compound & space group & system & functional & remark & static dielectric constant & experiment \\
\hline
zincblende ZnS & - & biaxially strained by -2% in the (111) plane & DFT-PBE & - & 9.0 & unstrained ZnS (F-43m): static permittivity 8.9 (300 K, oscillator fit to infrared reflectivity) \\
rutile TiO2 & P42/mnm & strained +1.5% in shear between [001] and [100] & DFT-PBEsol & doubtful & 529.2 & unstrained TiO2 (rutile, P42/mnm): static permittivity 100 (ceramic) \\